Relaxed structures from a DFT study of interstitial Mo in ZrSiO4 (I41/amd)

They can include metastable forms and reference structures, such as a clean host or a free molecule. Learned potentials proposed many of the starting structures, and made any amorphous part.

A periodic cell (MoO168Si42Zr42, charge +1, atomic moments summing to 0.9 μB), relaxed in r2SCAN:
253
Lattice="-13.2452 0 5.988 -6.6226 -13.2452 0 3.3113 3.3113 14.9701" pbc="T T T"
O -4.532 -8.285 0.333
Si -3.312 -4.953 0.746
O -6.734 -10.333 1.139
O -7.065 -12.783 1.248
O -9.948 -12.794 1.824
O -3.307 -6.173 1.819
O -3.327 -3.739 1.823
Si -6.83 -11.489 2.247
Zr -3.343 -1.65 2.242
Si -6.624 -4.953 2.251
O -7.843 -8.276 2.678
O -5.404 -8.284 2.662
O -1.253 -1.718 2.678
O -5.417 -1.64 2.671
O -12.036 -11.582 3.308
O -7.843 -4.957 3.323
O -5.404 -4.965 3.322
O -7.893 -11.447 3.425
Si -6.616 -8.277 3.744
Zr -9.934 -4.97 3.746
Zr -3.313 -4.953 3.746
Si -6.631 -1.651 3.747
Zr -9.975 -11.579 3.762
O -9.956 -9.495 4.168
O -9.935 -7.058 4.169
O -3.316 -7.053 4.166
O -9.952 -2.867 4.164
O -3.325 -2.868 4.169
O -3.305 -0.424 4.169
O -13.226 -9.498 4.807
O -6.576 -9.51 4.806
O -13.247 -7.062 4.812
O -6.621 -7.062 4.819
O -6.607 -2.872 4.815
O -6.63 -0.427 4.815
O -0.032 -0.408 4.786
Zr -13.208 -11.583 5.218
Si -9.936 -8.277 5.241
Zr -13.244 -4.984 5.232
Zr -6.618 -4.962 5.242
Si -9.892 -1.657 5.235
Si -3.302 -1.649 5.238
Zr -6.652 -11.583 5.288
O -15.29 -11.449 5.556
O -11.147 -11.586 5.673
O -8.715 -11.594 5.702
O -11.151 -4.976 5.661
O -8.712 -4.967 5.667
O -4.527 -4.969 5.665
O -2.089 -4.962 5.663
O -17.767 -11.658 5.889
O -15.339 -8.28 6.303
O -11.152 -8.28 6.317
O -8.708 -8.294 6.304
O -4.534 -8.265 6.318
O -8.68 -1.719 6.304
O -2.076 -1.654 6.303
O -11.145 -1.628 6.295
O -4.516 -1.644 6.313
Si -16.352 -11.49 6.734
Zr -13.243 -8.281 6.736
Zr -6.621 -8.267 6.739
Si -9.934 -4.987 6.737
Si -3.308 -4.966 6.738
Zr -13.358 -1.725 6.685
Zr -6.589 -1.657 6.742
Si -9.936 -11.594 6.76
O -13.233 -3.782 7.146
O -13.247 -10.371 7.161
O -6.62 -10.371 7.162
O -13.247 -6.205 7.162
O -6.623 -6.185 7.164
O -6.602 -3.748 7.161
O -6.612 0.445 7.158
O 0.006 0.44 7.161
Mo -11.59 0.123 7.485
O -9.494 0.462 7.733
O -9.94 -10.371 7.821
O -16.449 -10.334 7.842
O -9.929 -6.207 7.805
O -3.309 -6.185 7.814
O -9.945 -3.782 7.823
O -3.303 -3.747 7.809
O -3.311 0.43 7.821
Si -13.219 -11.587 8.238
Zr -9.935 -8.285 8.236
Zr -3.314 -8.27 8.237
Zr -16.551 -8.237 8.242
Si -13.243 -4.986 8.233
Si -6.617 -4.965 8.237
Zr -3.286 -1.659 8.236
Si -0.001 1.657 8.24
Zr -9.821 -1.725 8.285
O -14.465 -8.272 8.662
O -12.026 -8.284 8.659
O -7.839 -8.279 8.655
O -5.401 -8.273 8.663
O -7.762 -1.673 8.664
O -5.352 -1.65 8.668
O -1.201 -1.655 8.654
O -12.033 -1.628 8.675
O -18.66 -11.658 9.08
O -14.418 -11.554 9.345
O -12.003 -11.591 9.306
O -14.465 -4.965 9.303
O -12.027 -4.977 9.309
O -7.838 -4.961 9.307
O -5.398 -4.969 9.31
O -1.22 1.656 9.307
O 1.218 1.661 9.306
Zr -16.486 -11.572 9.732
Si -13.244 -8.276 9.732
Si -6.623 -8.275 9.731
Zr -9.931 -4.984 9.735
Zr -3.31 -4.963 9.733
Si -13.286 -1.657 9.735
Si -6.561 -1.653 9.747
Si 0.014 -1.652 9.731
Zr -3.306 1.652 9.741
O -9.898 -0.43 10.149
O -16.571 -9.494 10.164
O -9.934 -9.5 10.158
O -9.936 -7.063 10.153
O -3.286 -7.057 10.173
O -9.901 -2.883 10.182
O -3.294 -2.876 10.159
O -3.29 -0.437 10.162
O -13.241 -9.491 10.81
O -6.623 -9.494 10.802
O -13.248 -7.055 10.803
O -6.624 -7.056 10.804
O -13.227 -2.867 10.807
O -6.586 -2.871 10.817
O -6.594 -0.43 10.811
O 0.011 -0.433 10.801
Zr -13.228 -11.582 11.239
Si -16.563 -8.269 11.232
Si -9.943 -8.28 11.226
Si -3.29 -8.277 11.243
Zr -13.243 -4.969 11.225
Zr -6.622 -4.961 11.23
Si -3.298 -1.657 11.232
Si -9.919 -1.645 11.235
Zr -0.008 1.658 11.226
O -17.785 -11.593 11.598
O -15.35 -11.576 11.647
O -11.153 -4.965 11.649
O -2.089 -4.957 11.65
O 2.084 1.669 11.643
O -8.713 -4.97 11.652
O -4.529 -4.965 11.654
O -4.531 1.657 11.653
O -2.096 1.66 11.655
O -15.342 -8.273 12.3
O -11.162 -8.273 12.297
O -8.725 -8.274 12.298
O -4.523 -8.272 12.306
O -4.518 -1.653 12.305
O -2.082 -1.657 12.306
O -11.152 -1.633 12.289
O -8.704 -1.64 12.309
Si -16.583 -11.582 12.709
Zr -13.25 -8.272 12.72
Zr -6.647 -8.268 12.713
Si -9.934 -4.96 12.722
Si -3.307 -4.959 12.721
Zr -13.236 -1.66 12.728
Zr -6.61 -1.652 12.732
Zr 0.002 -1.654 12.724
Si -3.315 1.66 12.727
O -6.649 -10.363 13.142
O -13.248 -6.182 13.147
O -6.631 -6.177 13.145
O -13.24 -3.743 13.148
O -0.032 0.44 13.137
O -13.254 -10.365 13.151
O -6.626 -3.739 13.15
O -6.631 0.442 13.151
O -16.587 -10.363 13.784
O -9.954 -10.364 13.793
O -9.94 -6.178 13.795
O -3.301 -6.184 13.79
O -9.935 -3.736 13.79
O -3.306 -3.743 13.8
O -9.956 0.445 13.783
O -3.322 0.44 13.798
Zr -9.946 -8.271 14.211
Zr -3.386 -8.261 14.22
Si -13.244 -4.964 14.22
Si -6.627 -4.959 14.22
Zr -9.924 -1.648 14.221
Zr -3.308 -1.643 14.222
Si -6.637 1.661 14.222
Si -0.06 1.659 14.207
O -14.47 -8.279 14.642
O -12.032 -8.274 14.644
O -7.869 -8.275 14.644
O -5.454 -8.24 14.607
O -12.015 -1.653 14.642
O -1.22 -1.651 14.646
O -5.4 -1.65 14.649
O -7.839 -1.648 14.651
O -14.462 -4.963 15.294
O -12.027 -4.964 15.295
O -7.845 -4.96 15.294
O -5.407 -4.952 15.292
O 1.141 1.641 15.29
O -7.857 1.66 15.293
O -5.422 1.661 15.3
O -1.269 1.665 15.286
Si -13.252 -8.277 15.709
Si -6.653 -8.269 15.714
Zr -9.935 -4.958 15.713
Zr -3.319 -4.925 15.712
Si -6.619 -1.651 15.722
Zr -9.942 1.662 15.714
Zr -3.336 1.662 15.719
O -9.937 -9.495 16.131
O -9.93 -7.049 16.131
O -9.933 -2.868 16.139
O -3.312 -2.861 16.147
O -9.93 -0.426 16.144
O -3.316 -0.425 16.148
O -16.539 -9.493 16.153
O -13.256 -9.494 16.79
O -13.253 -7.061 16.788
O -6.626 -7.052 16.789
O -13.238 -2.873 16.79
O -6.619 -2.869 16.795
O -6.625 -0.43 16.794
Si -9.936 -8.272 17.191
Zr -13.249 -4.956 17.212
Zr -6.627 -4.959 17.215
Si -9.932 -1.65 17.213
Zr -6.631 1.652 17.214
O -11.161 -4.976 17.643
O -8.718 -4.959 17.631
O -8.715 1.677 17.65
O -4.546 1.659 17.651
O -11.157 -8.279 18.249
O -15.333 -8.287 18.341
O -11.154 -1.661 18.284
O -8.713 -1.654 18.287
Zr -13.22 -8.272 18.662
Si -9.934 -4.967 18.706
Si -9.946 1.665 18.704
O -13.292 -6.2 19.145
O -13.249 -3.751 19.134
O -6.59 2.903 19.166
O -9.965 0.427 19.757
O -9.969 2.879 19.791
Si -13.254 -4.967 20.208
O -12.026 -1.647 20.632

A periodic cell (MoO168Si42Zr42, charge +3, atomic moments summing to 2.8 μB), relaxed in r2SCAN with forces of up to 0.11 eV/Å left:
253
Lattice="-13.2452 0 5.988 -6.6226 -13.2452 0 3.3113 3.3113 14.9701" pbc="T T T"
O -4.531 -8.292 0.336
Si -3.309 -4.946 0.743
O -6.772 -10.318 1.115
O -6.942 -12.777 1.234
O -9.92 -12.808 1.818
O -3.306 -6.163 1.819
O -3.316 -3.73 1.82
Si -6.83 -11.437 2.242
Si -6.624 -4.944 2.256
Zr -3.378 -1.653 2.259
O -1.235 -1.72 2.646
O -7.843 -8.279 2.681
O -5.404 -8.292 2.659
O -5.429 -1.641 2.681
O -12.03 -11.599 3.31
O -7.842 -4.955 3.329
O -5.401 -4.96 3.324
O -7.871 -11.461 3.423
Si -6.615 -8.282 3.745
Zr -9.932 -4.974 3.746
Zr -3.311 -4.949 3.75
Si -6.649 -1.657 3.749
Zr -9.974 -11.578 3.753
O -9.955 -9.504 4.165
O -9.94 -7.062 4.169
O -3.32 -7.046 4.164
O -9.971 -2.864 4.192
O -3.318 -2.862 4.162
O -3.294 -0.427 4.162
O -13.229 -9.519 4.808
O -6.566 -9.528 4.797
O -13.247 -7.089 4.809
O -6.622 -7.07 4.822
O -6.614 -2.873 4.822
O -6.641 -0.436 4.822
O -0.03 -0.391 4.77
Zr -13.211 -11.593 5.224
Si -9.937 -8.285 5.238
Zr -13.246 -5.035 5.209
Zr -6.619 -4.973 5.243
Si -9.892 -1.642 5.238
Si -3.284 -1.647 5.237
Zr -6.671 -11.58 5.322
O -15.312 -11.466 5.558
O -11.155 -11.604 5.669
O -8.727 -11.598 5.695
O -11.163 -4.984 5.67
O -8.716 -4.978 5.668
O -4.528 -4.963 5.665
O -2.09 -4.957 5.658
O -17.814 -11.692 5.994
O -15.339 -8.285 6.301
O -11.155 -8.291 6.313
O -8.708 -8.304 6.299
O -4.541 -8.256 6.321
O -8.698 -1.724 6.337
O -2.06 -1.655 6.3
O -11.152 -1.563 6.324
O -4.505 -1.644 6.304
Si -16.353 -11.439 6.74
Zr -13.245 -8.304 6.739
Zr -6.622 -8.264 6.746
Si -9.937 -5.022 6.729
Si -3.307 -4.965 6.738
Zr -13.463 -1.839 6.659
Zr -6.555 -1.669 6.725
Si -9.946 -11.606 6.759
O -13.258 -10.392 7.163
O -6.627 -10.378 7.167
O -13.249 -6.22 7.152
O -6.628 -6.184 7.163
O -13.231 -3.795 7.156
O -6.613 -3.746 7.164
O -6.642 0.424 7.165
O 0.005 0.44 7.164
Mo -11.591 0.11 7.486
O -9.618 0.467 7.748
O -9.948 -10.385 7.817
O -9.93 -6.223 7.812
O -3.31 -6.184 7.812
O -9.947 -3.795 7.811
O -3.304 -3.743 7.807
O -3.314 0.419 7.817
O -16.41 -10.321 7.868
Si -13.219 -11.605 8.241
Zr -9.935 -8.311 8.231
Zr -3.315 -8.272 8.237
Zr -16.551 -8.216 8.239
Si -13.242 -5.021 8.239
Si -6.619 -4.967 8.239
Zr -3.267 -1.662 8.243
Zr -9.715 -1.839 8.311
Si 0 1.653 8.252
O -12.027 -1.564 8.646
O -14.469 -8.274 8.661
O -12.029 -8.296 8.656
O -7.844 -8.283 8.653
O -5.404 -8.274 8.665
O -7.749 -1.691 8.679
O -5.346 -1.652 8.654
O -1.191 -1.658 8.652
O -18.615 -11.692 8.977
O -14.429 -11.59 9.341
O -12.007 -11.602 9.307
O -14.463 -4.974 9.3
O -12.016 -4.985 9.297
O -7.848 -4.955 9.303
O -5.401 -4.973 9.31
O -1.221 1.648 9.312
O 1.217 1.659 9.316
Si -13.246 -8.285 9.731
Si -6.628 -8.28 9.73
Zr -3.307 -4.966 9.729
Si 0.025 -1.654 9.73
Si -13.287 -1.642 9.732
Zr -3.304 1.64 9.74
Zr -16.449 -11.528 9.793
Zr -9.929 -5.035 9.754
Si -6.525 -1.659 9.759
O -9.909 -0.446 10.099
O -16.579 -9.484 10.175
O -9.938 -9.516 10.154
O -9.941 -7.086 10.154
O -3.279 -7.057 10.172
O -9.888 -2.89 10.168
O -3.295 -2.878 10.157
O -3.29 -0.442 10.162
O -13.252 -9.504 10.805
O -6.63 -9.496 10.806
O -13.244 -7.06 10.797
O -6.636 -7.06 10.804
O -13.209 -2.864 10.778
O -6.576 -2.878 10.815
O -6.585 -0.431 10.807
O 0.019 -0.437 10.803
Si -16.57 -8.252 11.24
Si -9.951 -8.304 11.227
Si -3.286 -8.279 11.234
Zr -13.244 -4.975 11.224
Zr -6.615 -4.968 11.233
Si -3.297 -1.66 11.233
Si -9.919 -1.637 11.224
Zr -0.006 1.654 11.228
Zr -6.59 1.658 11.251
O -17.782 -11.598 11.588
O -11.148 -4.971 11.64
O -8.714 -4.986 11.647
O -2.084 -4.949 11.644
O -15.351 -11.578 11.657
O -4.527 -4.961 11.652
O -4.528 1.65 11.652
O -2.093 1.656 11.657
O 2.084 1.679 11.664
O -15.345 -8.267 12.298
O -11.169 -8.286 12.295
O -8.732 -8.284 12.299
O -4.527 -8.271 12.296
O -4.518 -1.655 12.306
O -2.081 -1.661 12.307
O -11.152 -1.633 12.269
O -8.702 -1.631 12.29
Si -16.591 -11.585 12.721
Zr -13.256 -8.278 12.718
Zr -6.667 -8.274 12.704
Si -9.933 -4.966 12.722
Si -3.302 -4.942 12.712
Zr -13.224 -1.668 12.728
Zr -6.61 -1.657 12.736
Zr 0.002 -1.661 12.72
Si -3.313 1.658 12.727
O -6.657 -10.363 13.149
O -13.247 -6.183 13.138
O -6.619 -6.189 13.149
O -13.236 -3.746 13.135
O -6.63 -3.747 13.147
O -6.632 0.439 13.15
O -0.041 0.433 13.141
O -13.255 -10.371 13.15
O -16.598 -10.364 13.786
O -9.955 -10.368 13.794
O -9.94 -6.183 13.794
O -3.293 -6.175 13.777
O -9.93 -3.737 13.782
O -3.303 -3.736 13.801
O -9.965 0.441 13.786
O -3.321 0.441 13.8
Zr -9.953 -8.276 14.212
Zr -3.426 -8.216 14.16
Si -13.242 -4.966 14.213
Si -6.626 -4.965 14.219
Zr -9.919 -1.651 14.217
Zr -3.307 -1.635 14.221
Si -6.646 1.657 14.223
Si -0.096 1.654 14.197
O -14.472 -8.282 14.635
O -12.033 -8.279 14.639
O -7.868 -8.281 14.642
O -5.445 -8.273 14.613
O -12.01 -1.657 14.634
O -7.837 -1.65 14.649
O -1.217 -1.652 14.647
O -5.399 -1.651 14.652
O -14.459 -4.962 15.288
O -12.026 -4.964 15.289
O -7.842 -4.969 15.294
O -5.402 -4.952 15.289
O 1.128 1.625 15.276
O -7.862 1.655 15.299
O -5.433 1.655 15.303
O -1.275 1.666 15.301
Si -13.254 -8.282 15.698
Si -6.656 -8.278 15.712
Zr -9.935 -4.965 15.708
Zr -3.321 -4.902 15.712
Si -6.62 -1.652 15.724
Zr -9.947 1.66 15.721
Zr -3.355 1.662 15.714
O -9.937 -9.502 16.133
O -9.925 -7.057 16.131
O -9.928 -2.874 16.134
O -9.929 -0.427 16.147
O -16.533 -9.498 16.156
O -3.309 -2.852 16.153
O -3.314 -0.419 16.152
O -13.256 -9.495 16.787
O -13.25 -7.068 16.783
O -6.617 -7.064 16.787
O -13.232 -2.874 16.789
O -6.617 -2.87 16.8
O -6.627 -0.435 16.803
Si -9.927 -8.279 17.189
Zr -13.249 -4.953 17.201
Zr -6.627 -4.961 17.209
Si -9.931 -1.657 17.207
Zr -6.642 1.644 17.213
O -11.164 -4.995 17.642
O -8.717 -4.974 17.631
O -8.713 1.678 17.669
O -4.561 1.655 17.655
O -11.146 -8.285 18.253
O -11.147 -1.676 18.286
O -8.716 -1.663 18.291
O -15.339 -8.29 18.354
Zr -13.202 -8.269 18.627
Si -9.935 -4.993 18.7
Si -9.944 1.674 18.717
O -13.245 -3.759 19.132
O -13.304 -6.219 19.155
O -6.591 2.919 19.18
O -9.975 0.42 19.772
O -9.957 2.864 19.842
Si -13.255 -4.973 20.206
O -12.016 -1.64 20.636

A periodic cell (MoO168Si42Zr42, charge +5, atomic moments summing to 0.9 μB), relaxed in r2SCAN:
253
Lattice="-13.2452 0 5.988 -6.6226 -13.2452 0 3.3113 3.3113 14.9701" pbc="T T T"
O -4.557 -8.207 0.38
Si -3.31 -4.986 0.723
O -6.444 -10.31 1.076
O -6.759 -12.92 1.229
O -9.62 -12.777 1.799
O -3.304 -6.178 1.834
O -3.319 -3.777 1.813
Si -5.358 -10.285 2.232
Si -6.607 -4.942 2.238
Zr -3.421 -1.787 2.187
O -7.841 -8.255 2.617
Mo -1.156 0.268 2.634
O -1.188 -1.787 2.655
O -5.396 -1.598 2.677
O -5.418 -8.683 2.754
O -12.059 -11.644 3.312
O -7.826 -4.947 3.307
O -5.378 -4.933 3.301
O -7.987 -11.364 3.435
O -5.374 -11.371 3.392
Zr -9.926 -4.935 3.728
Si -6.638 -1.636 3.737
Si -6.733 -8.28 3.774
Zr -3.313 -4.955 3.778
Zr -10.11 -11.404 3.88
O -3.33 -7.084 4.139
O -3.304 -2.825 4.139
O -3.058 -0.377 4.071
O -9.954 -9.416 4.203
O -9.919 -7.015 4.155
O -9.915 -2.864 4.155
O -0.106 -0.273 4.295
O -6.55 -7.031 4.743
O -13.227 -9.533 4.817
O -13.259 -7.107 4.823
O -6.596 -2.855 4.802
O -6.644 -0.419 4.81
O -6.75 -9.464 4.873
Zr -13.235 -5.048 5.206
Zr -6.623 -4.936 5.222
Si -9.884 -1.644 5.216
Si -3.223 -1.592 5.206
Zr -13.31 -11.601 5.271
Zr -6.632 -11.481 5.304
Si -9.923 -8.187 5.269
O -17.845 -11.772 5.644
O -4.521 -4.953 5.64
O -2.09 -4.954 5.647
O -11.187 -11.568 5.706
O -8.742 -11.56 5.708
O -15.385 -11.53 5.722
O -11.156 -4.972 5.661
O -8.709 -4.965 5.651
O -4.473 -1.545 6.238
O -15.36 -8.335 6.337
O -4.541 -8.333 6.267
O -11.144 -8.241 6.325
O -8.696 -8.214 6.321
O -11.119 -1.634 6.278
O -8.684 -1.642 6.311
O -2.011 -1.616 6.282
Zr -13.161 -1.858 6.592
Si -16.634 -11.712 6.698
Zr -13.205 -8.313 6.726
Si -9.928 -4.977 6.725
Si -3.31 -4.957 6.727
Zr -6.579 -1.653 6.718
Si -9.951 -11.575 6.786
Zr -6.612 -8.241 6.777
O -6.62 -6.17 7.127
O -13.253 -3.827 7.126
O -6.614 -3.733 7.138
O -0.005 0.412 7.076
O -13.255 -10.38 7.172
O -6.608 -10.389 7.168
O -13.261 -6.245 7.168
O -6.646 0.435 7.162
O -16.997 -10.379 7.707
O -9.951 -10.352 7.835
O -9.938 -6.186 7.811
O -3.319 -6.186 7.78
O -9.922 -3.751 7.791
O -3.309 -3.724 7.779
O -3.323 0.441 7.827
O -9.942 0.441 7.868
Si -13.243 -11.599 8.244
Zr -3.305 -8.281 8.213
Zr -16.412 -8.164 8.231
Si -13.249 -5.029 8.234
Si -6.627 -4.955 8.212
Zr -9.863 -1.71 8.22
Zr -3.306 -1.642 8.237
Si 0.003 1.603 8.216
Zr -9.915 -8.268 8.26
O -5.399 -8.275 8.641
O -11.984 -1.817 8.58
O -5.387 -1.65 8.626
O -14.432 -8.306 8.656
O -12.008 -8.304 8.658
O -7.826 -8.282 8.654
O -7.821 -1.658 8.651
O -1.209 -1.673 8.683
O -14.493 -11.559 9.286
O -12.032 -11.606 9.317
O -14.471 -4.958 9.302
O -12.036 -4.97 9.306
O -7.847 -4.966 9.284
O -5.409 -4.967 9.277
O -1.216 1.609 9.284
O 1.22 1.598 9.285
Si -13.206 -8.31 9.74
Si -6.609 -8.287 9.73
Zr -9.928 -4.991 9.727
Zr -3.327 -4.961 9.701
Si -13.124 -1.825 9.692
Si -6.597 -1.657 9.719
Zr -3.3 1.66 9.744
Si 0.005 -1.675 9.77
Zr -16.475 -11.694 9.861
O -16.497 -9.525 10.095
O -3.325 -7.055 10.128
O -3.317 -2.868 10.138
O -3.301 -0.433 10.148
O -9.914 -9.501 10.17
O -9.929 -7.068 10.162
O -9.938 -2.902 10.152
O -9.967 -0.486 10.165
O -13.236 -9.524 10.806
O -6.613 -9.512 10.794
O -13.245 -7.077 10.79
O -6.62 -7.07 10.8
O -6.606 -2.874 10.788
O 0.008 -0.452 10.825
O -6.626 -0.434 10.786
O -13.19 -2.843 10.888
Si -16.55 -8.321 11.204
Si -9.929 -8.284 11.242
Si -3.332 -8.275 11.188
Zr -13.234 -5.023 11.242
Zr -6.641 -4.969 11.198
Si -9.947 -1.706 11.247
Si -3.309 -1.654 11.218
Zr -6.58 1.639 11.246
Zr 0.007 1.642 11.215
O -8.727 -4.973 11.641
O -4.557 -4.958 11.611
O -2.108 -4.942 11.628
O 2.094 1.652 11.638
O -17.773 -11.627 11.674
O -15.334 -11.641 11.676
O -11.166 -4.985 11.651
O -4.513 1.661 11.654
O -2.071 1.669 11.652
O -15.338 -8.297 12.278
O -11.155 -8.283 12.307
O -8.712 -8.281 12.321
O -4.537 -8.28 12.286
O -8.73 -1.68 12.308
O -2.093 -1.655 12.299
O -11.198 -1.631 12.283
O -4.529 -1.636 12.29
Zr -13.243 -8.307 12.726
Zr -6.639 -8.28 12.701
Si -9.941 -4.977 12.721
Si -3.34 -4.941 12.665
Zr -6.619 -1.666 12.709
Zr 0.002 -1.67 12.726
Si -3.289 1.676 12.72
Si -9.932 1.627 12.761
Zr -13.226 -1.747 12.858
O -13.248 -10.389 13.144
O -13.257 -6.216 13.137
O -6.668 -6.199 13.142
O -6.646 -3.751 13.126
O -6.612 0.422 13.142
O -6.58 -10.359 13.161
O -13.253 -3.791 13.175
O 0.007 0.431 13.154
O -3.334 -6.157 13.744
O -16.556 -10.383 13.797
O -9.925 -10.361 13.804
O -9.931 -6.191 13.802
O -9.964 -3.751 13.787
O -3.36 -3.725 13.757
O -9.932 0.41 13.818
O -3.297 0.456 13.793
Zr -3.326 -8.243 14.128
Zr -9.944 -8.272 14.229
Si -13.26 -5.022 14.237
Si -6.685 -4.967 14.191
Zr -9.909 -1.672 14.244
Zr -3.313 -1.608 14.191
Si -6.632 1.638 14.216
Si 0.025 1.656 14.212
O -14.469 -8.286 14.633
O -12.03 -8.282 14.645
O -7.83 -1.658 14.637
O -5.384 -1.659 14.641
O -1.222 -1.669 14.643
O -7.82 -8.335 14.695
O -5.353 -8.165 14.665
O -12.024 -1.68 14.675
O -14.482 -4.998 15.294
O -12.043 -5.004 15.305
O -7.873 -4.952 15.295
O -5.454 -4.979 15.263
O -7.847 1.642 15.289
O 1.235 1.61 15.31
O -5.408 1.651 15.285
O -1.203 1.673 15.298
Zr -3.421 -4.864 15.57
Si -13.256 -8.282 15.709
Si -6.586 -8.178 15.708
Zr -9.968 -4.975 15.715
Si -6.61 -1.642 15.704
Zr -9.933 1.644 15.716
Zr -3.348 1.671 15.696
O -16.57 -9.502 16.123
O -9.968 -9.503 16.15
O -9.934 -2.892 16.141
O -3.29 -0.422 16.127
O -9.944 -7.065 16.154
O -3.268 -2.883 16.165
O -9.922 -0.45 16.155
O -13.256 -9.5 16.784
O -13.263 -7.071 16.797
O -6.696 -7.034 16.837
O -13.247 -2.897 16.814
O -6.606 -2.864 16.775
O -6.62 -0.429 16.782
Si -9.984 -8.285 17.216
Zr -13.267 -4.981 17.224
Zr -6.675 -4.905 17.202
Si -9.928 -1.676 17.215
Zr -6.623 1.656 17.198
O -8.728 -4.975 17.646
O -8.705 1.68 17.635
O -4.526 1.65 17.622
O -11.178 -5.006 17.654
O -15.365 -8.27 18.267
O -11.183 -8.268 18.314
O -11.145 -1.69 18.295
O -8.708 -1.694 18.288
Zr -13.273 -8.285 18.671
Si -9.953 -5.005 18.708
Si -9.931 1.663 18.684
O -6.569 2.889 19.124
O -13.334 -6.215 19.18
O -13.248 -3.766 19.157
O -9.905 0.403 19.733
O -9.952 2.854 19.798
Si -13.287 -4.977 20.231
O -12.015 -1.678 20.636

A periodic cell (MoO64Si16Zr16, charge +6), relaxed in r2SCAN with forces of up to 0.16 eV/Å left:
97
Lattice="6.6226 -6.6226 5.988 6.6226 6.6226 5.988 -6.6226 -6.6226 5.988" pbc="T T T"
O -1.299 -1.63 2.546
O 1.304 -1.776 2.726
Zr 3.397 1.572 3.836
O 3.409 -2.921 4.136
O 3.513 -0.472 4.106
Si 0.718 -1.729 4.198
O -0.091 -0.258 4.358
O -0.2 -2.846 4.866
Si 3.345 -1.682 5.146
Zr 0.008 -4.984 5.253
O -4.558 -5.138 5.634
O 1.737 -1.554 5.573
O 2.141 -5.037 5.729
O -2.096 -4.887 5.712
O 4.607 -4.903 5.684
O 2.105 1.55 5.664
O 4.542 1.568 5.706
O 4.322 -1.723 6.404
Zr 6.524 -1.608 6.594
Si -3.348 -5.061 6.691
Si 3.392 -4.93 6.75
Zr 6.68 4.756 6.66
Si 3.302 1.538 6.76
Zr -0.128 -1.757 6.858
O -0.045 -6.201 7.13
O 6.804 -3.699 7.053
O 0.065 -3.772 7.2
O 6.684 0.366 7.214
O 6.588 2.79 7.161
O 6.583 -6.307 7.266
O 3.73 -6.227 7.8
O 3.26 0.327 7.82
O 3.308 2.77 7.82
O -3.284 -6.155 7.858
O 3.211 -3.778 7.877
Zr 3.211 -8.471 8.167
Zr -3.219 -8.307 8.194
Si -0.012 -5.019 8.234
Si 7.895 -3.695 8.203
Si 6.629 1.604 8.28
Zr 3.372 -1.68 8.377
O -1.174 -8.325 8.582
O 1.24 -1.662 8.589
O 5.447 -1.654 8.623
O 1.239 -8.19 8.656
Mo 5.577 -6.447 8.676
O 7.845 -2.078 8.71
O -1.199 -1.707 8.706
O 1.194 -5.137 9.317
O -1.231 -4.898 9.294
O 5.396 1.584 9.331
O 5.246 -4.826 9.359
O 7.867 -4.78 9.361
O 7.844 1.712 9.356
Si -0.008 -8.286 9.686
Si 0.074 -1.677 9.743
Zr 3.317 1.634 9.745
Si 6.569 -1.675 9.766
Zr 9.952 1.646 9.758
Zr 3.146 -4.889 9.866
O 3.515 -7.037 10.114
O 9.969 -2.923 10.085
O 9.925 -0.478 10.146
O 3.232 -9.495 10.154
O 3.295 -2.857 10.223
O 3.371 -0.444 10.176
O -0.026 -9.499 10.748
O -0.135 -7.079 10.78
O 0.128 -2.942 10.768
O 6.517 -2.868 10.848
O 0.041 -0.49 10.839
O 6.733 -0.436 10.753
Zr 0.02 -11.595 11.145
Si 3.3 -8.256 11.21
Zr -0.022 -5.016 11.246
Si 9.967 -1.73 11.193
Zr 6.637 -4.863 11.308
Si 3.328 -1.623 11.277
O 2.067 -4.974 11.699
O 4.526 -4.98 11.693
O 11.195 -1.785 12.24
O 2.055 -8.157 12.27
O 8.742 -1.733 12.281
O 2.115 -1.631 12.342
O 4.564 -1.621 12.305
O 4.487 -8.297 12.358
Zr 6.637 -1.645 12.724
Si 3.313 -4.959 12.76
O 6.611 -6.246 13.074
O 6.681 -3.782 13.161
O 2.878 -10.359 13.684
O 3.273 -6.176 13.839
O 3.326 -3.75 13.813
Zr 3.393 -8.153 14.239
Si 6.633 -5.043 14.197
O 5.413 -5.059 15.27
O 7.846 -5.026 15.276
